DFT results

We ran r2SCAN meta-GGA on hexagonal AlAg (P-6m2, No. 187) (1 + 1 superlattice) and found that its density is 6.822 g cm⁻³, its mean NN distance is 2.782 Å, its a is 2.929 Å, its c lattice constant is 4.419 Å, its mean nearest-neighbour (NN) distance of aluminum for a coordination number of 12 is 2.855 Å and its mean nearest-neighbour (NN) distance of silver for a coordination number of 12 is 2.855 Å.
In the lab, HfRu (Pm-3m) shows a = 3.225 Å (diffraction). When B2 HfRu (Pm-3m, No. 221) is calculated with DFT (PBEsol), the density is 14.02 g cm⁻³, the mean NN distance is 2.781 Å, the a is 3.211 Å and the mean nearest-neighbour (NN) distance of ruthenium for a coordination number of 8 is 2.781 Å.
When monoclinic Zn2C3 (C2/m, No. 12) is calculated with r2SCAN meta-GGA, the density is 4.773 g cm⁻³, the mean NN distance is 1.624 Å, the a is 6.157 Å, the b lattice parameter is 3.595 Å, the c lattice constant is 5.756 Å and the β (conventional cell) is 114.3 °.
We ran r2SCAN meta-GGA on monoclinic Fe3CuBi2Sb2Te4 (Pm, No. 6) (1 + 1 superlattice) (remark: not the ground state) and found that its density is 6.362 g cm⁻³, its mean NN distance is 2.590 Å, its a is 6.269 Å, its b lattice parameter is 4.395 Å, its c lattice constant is 13.29 Å and its β (conventional cell) is 90.11 °.
We ran r2SCAN meta-GGA on monoclinic HfZrGe4 (C2/m, No. 12) (2 + 2 superlattice) and found that its density is 8.626 g cm⁻³, its mean NN distance is 2.669 Å, its a is 15.11 Å, its b lattice parameter is 3.795 Å, its c lattice constant is 7.524 Å and its β (conventional cell) is 90.01 °.
We ran r2SCAN+D3(BJ) on monoclinic ZrSnS2TeSe (Pm, No. 6) (1 + 1 superlattice) and found that its density is 5.077 g cm⁻³, its mean NN distance is 2.625 Å, its a is 6.696 Å, its b lattice parameter is 3.753 Å, its c lattice constant is 12.51 Å and its β (conventional cell) is 90.12 °.
When tetragonal FeMoCoPt (P4/mmm, No. 123) (2 + 2 superlattice) is calculated with DFT (PBEsol), the density is 13.02 g cm⁻³, the mean NN distance is 2.597 Å, the a is 3.724 Å, the c lattice constant is 14.93 Å, the mean nearest-neighbour (NN) distance of iron for a coordination number of 12 is 2.596 Å and the mean nearest-neighbour (NN) distance of molybdenum for a coordination number of 12 is 2.676 Å.
Measurements on BaCuSeF (P4/nmm) find a = 4.239, c = 9.122 Å. We ran DFT (PBEsol) on tetragonal BaCuSeF (P4/nmm, No. 129) and found that its density is 6.320 g cm⁻³, its mean NN distance is 2.552 Å, its a is 4.168 Å, its c lattice constant is 9.040 Å and its mean nearest-neighbour (NN) distance of barium for a coordination number of 4 is 2.603 Å.
When tetragonal HfV3 (P4/nmm, No. 129) is calculated with r2SCAN meta-GGA, the density is 8.898 g cm⁻³, the mean NN distance is 2.647 Å, the a is 3.074 Å, the c lattice constant is 13.08 Å and the mean nearest-neighbour (NN) distance of hafnium for a coordination number of 13 is 3.048 Å.
When trigonal Sr3Ca3Sn2O (P-3m1, No. 164) (2 + 2 superlattice) is calculated with DFT (PBEsol), the density is 4.165 g cm⁻³, the mean NN distance is 2.689 Å, the a is 7.086 Å, the c lattice constant is 11.67 Å, the mean nearest-neighbour distance of Ca is 2.407 Å and the mean nearest-neighbour distance of Sr is 2.522 Å.
We ran DFT (PBEsol) on hexagonal FeCoPt2Ni2 (P-6m2, No. 187) (1 + 1 superlattice) and found that its density is 13.96 g cm⁻³, its mean NN distance is 2.423 Å, its a is 4.057 Å, its c lattice constant is 5.192 Å, its mean nearest-neighbour (NN) distance of cobalt for a coordination number of 11 is 2.570 Å and its mean nearest-neighbour (NN) distance of iron for a coordination number of 11 is 2.573 Å.
We ran r2SCAN meta-GGA on HfNiCuAl (P-3m1) and found that its density is 9.322 g cm⁻³, its mean NN distance is 2.501 Å, its a is 4.116 Å, its c lattice constant is 7.958 Å and its mean nearest-neighbour (NN) distance of hafnium for a coordination number of 14 is 2.873 Å.
We ran r2SCAN meta-GGA on TaMoC2 (P-6m2) (2 + 2 superlattice) and found that its density is 11.42 g cm⁻³, its mean NN distance is 2.211 Å, its a is 2.977 Å, its c lattice constant is 11.40 Å, its mean nearest-neighbour (NN) distance of molybdenum for a coordination number of 6 is 2.203 Å and its mean nearest-neighbour (NN) distance of tantalum for a coordination number of 6 is 2.264 Å.
We ran r2SCAN meta-GGA on hexagonal MgCdTe2 (P-6m2, No. 187) (4 + 4 superlattice) and found that its density is 5.933 g cm⁻³, its mean NN distance is 3.010 Å, its a is 4.259 Å, its c lattice constant is 27.93 Å, its mean nearest-neighbour (NN) distance of magnesium for a coordination number of 6 is 2.991 Å and its mean nearest-neighbour (NN) distance of cadmium for a coordination number of 6 is 3.040 Å.
When tetragonal Fe2CoGa4 (I4/mmm, No. 139) is calculated with r2SCAN meta-GGA, the density is 8.291 g cm⁻³, the mean NN distance is 2.445 Å, the a is 5.631 Å, the c lattice constant is 5.680 Å and the mean nearest-neighbour (NN) distance of gallium for a coordination number of 6 is 2.445 Å.
When Ba2Au2GaSn (Pmc21) (1 + 1 superlattice) is calculated with r2SCAN meta-GGA, the density is 8.385 g cm⁻³, the mean NN distance is 2.966 Å, the a is 4.800 Å, the b lattice parameter is 8.377 Å, the c lattice constant is 8.442 Å and the mean nearest-neighbour (NN) distance of tin for a coordination number of 4 is 3.018 Å.
When tetragonal TaNbAu8Ag2 (P4/mmm, No. 123) (1 + 1 superlattice) is calculated with r2SCAN meta-GGA, the density is 16.36 g cm⁻³.
We ran r2SCAN meta-GGA on cubic Li2YAg (F-43m, No. 216) and found that its density is 4.146 g cm⁻³, its mean NN distance is 3.015 Å, its a is 6.962 Å and its mean nearest-neighbour (NN) distance of lithium for a coordination number of 8 is 3.015 Å.
When tetragonal La2Rh2B2CN (P4mm, No. 99) (1 + 1 superlattice) is calculated with r2SCAN meta-GGA, the density is 7.649 g cm⁻³, the mean NN distance is 1.941 Å, the a is 3.869 Å, the c lattice constant is 7.706 Å, the mean nearest-neighbour distance of N is 1.445 Å and the mean nearest-neighbour distance of C is 1.518 Å.
We ran r2SCAN meta-GGA on NbVReMoB4 (Cm) (1 + 1 superlattice) and found that its density is 9.603 g cm⁻³, its mean NN distance is 2.053 Å, its a is 8.409 Å, its b lattice parameter is 3.150 Å, its c lattice constant is 6.126 Å and its β (conventional cell) is 90.05 °.
When RbTlK2Cd2O4 (P4mm) (1 + 1 superlattice) is calculated with HSE06 hybrid DFT, the density is 4.722 g cm⁻³, the mean NN distance is 2.237 Å, the a is 4.065 Å, the c lattice constant is 13.98 Å, the mean nearest-neighbour (NN) distance of rubidium for a coordination number of 5 is 2.884 Å and the mean nearest-neighbour (NN) distance of thallium for a coordination number of 5 is 2.816 Å.
We ran r2SCAN+rVV10 on trigonal MnSeS (P-3m1, No. 164) (2 + 2 superlattice) and found that its density is 4.704 g cm⁻³, its mean NN distance is 2.393 Å, its a is 3.466 Å, its c lattice constant is 11.26 Å, its mean nearest-neighbour (NN) distance of sulfur for a coordination number of 3 is 2.353 Å and its mean nearest-neighbour (NN) distance of selenium for a coordination number of 3 is 2.473 Å.
When monoclinic Zr2TeSeS2 (Pm, No. 6) (1 + 1 superlattice) is calculated with r2SCAN+D3(BJ), the density is 4.851 g cm⁻³, the mean NN distance is 2.634 Å, the a is 6.317 Å, the b lattice parameter is 3.776 Å, the c lattice constant is 6.513 Å and the β (conventional cell) is 93.17 °.
When rhombohedral Hf2Zr2CuZnGa2 (R-3m, No. 166) (2 + 2 superlattice) is calculated with r2SCAN meta-GGA, the density is 9.364 g cm⁻³, the mean NN distance is 2.847 Å, the a is 4.663 Å, the c lattice constant is 22.82 Å, the mean nearest-neighbour (NN) distance of zirconium for a coordination number of 8 is 2.855 Å and the mean nearest-neighbour (NN) distance of hafnium for a coordination number of 8 is 2.854 Å.
We ran r2SCAN meta-GGA on monoclinic Ir3NiAu (P2/m, No. 10) (1 + 1 superlattice) and found that its density is 19.33 g cm⁻³, its mean NN distance is 2.695 Å, its a is 4.699 Å, its b lattice parameter is 2.740 Å, its c lattice constant is 11.21 Å and its β (conventional cell) is 97.66 °.
When orthorhombic Hf2TaNbSi2 (Pma2, No. 28) (1 + 1 superlattice) is calculated with r2SCAN meta-GGA, the density is 11.04 g cm⁻³, the mean NN distance is 2.657 Å, the a is 5.145 Å, the b lattice parameter is 6.347 Å, the c lattice constant is 6.328 Å and the mean nearest-neighbour (NN) distance of tantalum for a coordination number of 15 is 3.087 Å.
As measured, MgTe (wurtzite, P63mc) has a density of 3.85 g/cm³. When B1 MgTe is calculated with r2SCAN meta-GGA, the density is 4.804 g cm⁻³, the mean NN distance is 2.972 Å, the a is 5.944 Å and the mean nearest-neighbour (NN) distance of magnesium for a coordination number of 6 is 2.972 Å.
We ran DFT (PBEsol) on rhombohedral Ni6MnBi (R-3m, No. 166) (2 + 2 superlattice) and found that its density is 10.54 g cm⁻³, its mean NN distance is 2.486 Å, its a is 5.156 Å, its c lattice constant is 25.30 Å, its mean nearest-neighbour (NN) distance of bismuth for a coordination number of 12 is 2.633 Å and its mean nearest-neighbour (NN) distance of manganese for a coordination number of 12 is 2.528 Å.
We ran DFT (PBEsol) on rhombohedral CsGdSe2 (R-3m, No. 166) and found that its density is 5.832 g cm⁻³, its mean NN distance is 3.055 Å, its a is 4.233 Å, its c lattice constant is 24.67 Å and its mean nearest-neighbour (NN) distance of selenium for a coordination number of 3 is 2.892 Å.
We ran r2SCAN meta-GGA on Ti2RuIr (Fm-3m) and found that its density is 11.07 g cm⁻³, its mean NN distance is 2.666 Å, its a is 6.158 Å and its mean nearest-neighbour (NN) distance of titanium for a coordination number of 8 is 2.666 Å.
When Ru2Co2Cu2AlGa (P4mm) (1 + 1 superlattice) is calculated with DFT (PBEsol), the density is 9.338 g cm⁻³, the mean NN distance is 2.478 Å, the a is 2.920 Å, the c lattice constant is 11.34 Å, the mean nearest-neighbour (NN) distance of aluminum for a coordination number of 14 is 2.675 Å and the mean nearest-neighbour (NN) distance of gallium for a coordination number of 14 is 2.675 Å.
We ran r2SCAN meta-GGA on orthorhombic TlAlPSb (Pmm2, No. 25) and found that its density is 5.625 g cm⁻³, its mean NN distance is 2.592 Å, its a is 4.281 Å, its b lattice parameter is 4.338 Å, its c lattice constant is 12.21 Å and its mean nearest-neighbour (NN) distance of antimony for a coordination number of 4 is 2.701 Å.